DFT results

Formula; Symmetry; Functional; Remark; Result; measured
As₂SeTe₂; R3̄m; PBE+D3(BJ); -; "Voigt–Reuss–Hill shear modulus 29.94 GPa; modulus of elasticity (Hill average) 73.32 GPa; structural energy difference relative to the C2/m form -73.74 meV per atom; Poisson's ratio from the Hill-averaged bulk and shear moduli 0.224"; -
ordered RuGe₀.₂Si₀.₈; R3̄m; SevenNet-l3i5 (machine-learned potential); -; "Voigt–Reuss–Hill shear modulus 56.49 GPa; modulus of elasticity (Hill average) 158.2 GPa; single-crystal elastic constant C11 337.7 GPa; single-crystal elastic constant C12 224.8 GPa; single-crystal elastic constant C13 228.6 GPa; single-crystal elastic constant C33 338.3 GPa"; -
RhTe (rhodium monotelluride); F4̄3m; PET-OMAD-S (machine-learned potential); -; "Voigt–Reuss–Hill shear modulus 6.72 GPa; modulus of elasticity (Hill average) 19.72 GPa; structural energy difference relative to the P63/mmc form 285.6 meV per atom"; -
In₄GaAl₂P₇; R3m; GFN1-xTB (tight binding); -; "Voigt–Reuss–Hill shear modulus 28.46 GPa; modulus of elasticity (Hill average) 75.05 GPa; single-crystal elastic constant C11 109.7 GPa; single-crystal elastic constant C12 51.95 GPa; single-crystal elastic constant C13 43.25 GPa; single-crystal elastic constant C33 124.2 GPa"; -
BiGa₂AlN₄; Pm; PET-OMAD-S+D3(BJ) (machine-learned potential); -; "Voigt–Reuss–Hill shear modulus 50.15 GPa; modulus of elasticity (Hill average) 135.6 GPa"; -
wurtzite AlN; P63mc; PET-OMAD-S (machine-learned potential); -; "Voigt–Reuss–Hill shear modulus 117.0 GPa; modulus of elasticity (Hill average) 292.1 GPa; single-crystal elastic constant C11 370.1 GPa; single-crystal elastic constant C12 130.8 GPa; single-crystal elastic constant C13 93.83 GPa; single-crystal elastic constant C33 362.1 GPa"; shear modulus 131 GPa (ceramic, average over several tests, plate impact tests), Young's modulus 350 GPa (hexagonal, ceramic), C11 410 GPa, C12 148.5 GPa (single crystal, 300 K), C13 100 GPa, C33 389 GPa (wurtzite, 298 K)
MoCrSb₄; P2; PET-OMat-S (machine-learned potential); -; "Voigt–Reuss–Hill shear modulus 35.12 GPa; modulus of elasticity (Hill average) 86.82 GPa; Poisson's ratio from the Hill-averaged bulk and shear moduli 0.236; longitudinal wave speed c_L in a polycrystal 3.675 km/s; isotropic aggregate V_S 2.160 km/s; Θ_D (elastic) 249.4 K"; -
Mo₃C₂P; R32; PET-OMat-S (machine-learned potential); -; "Voigt–Reuss–Hill shear modulus 145.7 GPa; modulus of elasticity (Hill average) 373.0 GPa; single-crystal elastic constant C11 421.5 GPa; single-crystal elastic constant C12 171.7 GPa; single-crystal elastic constant C13 201.4 GPa; single-crystal elastic constant C33 595.5 GPa"; -
Mn₃Ni₃Sn₂; Amm2; SevenNet-l3i5 (machine-learned potential); -; "Voigt–Reuss–Hill shear modulus 42.48 GPa; modulus of elasticity (Hill average) 115.4 GPa; Poisson's ratio from the Hill-averaged bulk and shear moduli 0.358; longitudinal wave speed c_L in a polycrystal 4.681 km/s; isotropic aggregate V_S 2.202 km/s; Θ_D (elastic) 308.4 K"; -
Cu2SnGeO6; R3; PBEsol; -; "Voigt–Reuss–Hill shear modulus 61.43 GPa; modulus of elasticity (Hill average) 166.7 GPa; single-crystal elastic constant C11 301.7 GPa; single-crystal elastic constant C12 169.7 GPa; single-crystal elastic constant C13 135.1 GPa; single-crystal elastic constant C33 268.8 GPa"; -
Ag₂CuIn; Pmn2₁; PET-OMAD-S (machine-learned potential); -; "Voigt–Reuss–Hill shear modulus 25.54 GPa; modulus of elasticity (Hill average) 70.74 GPa; Poisson's ratio from the Hill-averaged bulk and shear moduli 0.385; longitudinal wave speed c_L in a polycrystal 3.691 km/s; isotropic aggregate V_S 1.597 km/s; Θ_D (elastic) 211.7 K"; -
Hg₃S₂Se; I4̄m2; Stillinger-Weber (force field); -; "Voigt–Reuss–Hill shear modulus 22.16 GPa; modulus of elasticity (Hill average) 59.43 GPa; single-crystal elastic constant C11 94.72 GPa; single-crystal elastic constant C12 40.96 GPa; single-crystal elastic constant C13 51.08 GPa; single-crystal elastic constant C33 84.11 GPa"; -
Fe₇Ni; Cmmm; PET-OMat-S (machine-learned potential); -; "Voigt–Reuss–Hill shear modulus 62.67 GPa; modulus of elasticity (Hill average) 163.5 GPa; Poisson's ratio from the Hill-averaged bulk and shear moduli 0.304; longitudinal wave speed c_L in a polycrystal 5.219 km/s; isotropic aggregate V_S 2.768 km/s; Θ_D (elastic) 409.1 K"; -
MnSe (manganese(II) selenide); P6₃mc; PBE; not the ground state; "Voigt–Reuss–Hill shear modulus 13.08 GPa; modulus of elasticity (Hill average) 36.14 GPa; single-crystal elastic constant C11 69.09 GPa; single-crystal elastic constant C12 43.80 GPa; single-crystal elastic constant C13 39.27 GPa; single-crystal elastic constant C33 72.09 GPa"; -
ordered GaP₀.₂₅As₀.₂₅Sb₀.₅; P3m1; PBEsol; doubtful; "Voigt–Reuss–Hill shear modulus 22.96 GPa; modulus of elasticity (Hill average) 61.17 GPa; single-crystal elastic constant C11 87.66 GPa; single-crystal elastic constant C12 63.04 GPa; single-crystal elastic constant C13 27.54 GPa; single-crystal elastic constant C33 135.8 GPa"; -
alpha-tungstic oxide; P4/nmm; PBE; -; "Voigt–Reuss–Hill shear modulus 90.88 GPa; modulus of elasticity (Hill average) 228.2 GPa; structural energy difference relative to the P6/mmm form -26.03 meV per atom; Poisson's ratio from the Hill-averaged bulk and shear moduli 0.256; longitudinal wave speed c_L in a polycrystal 6.423 km/s"; -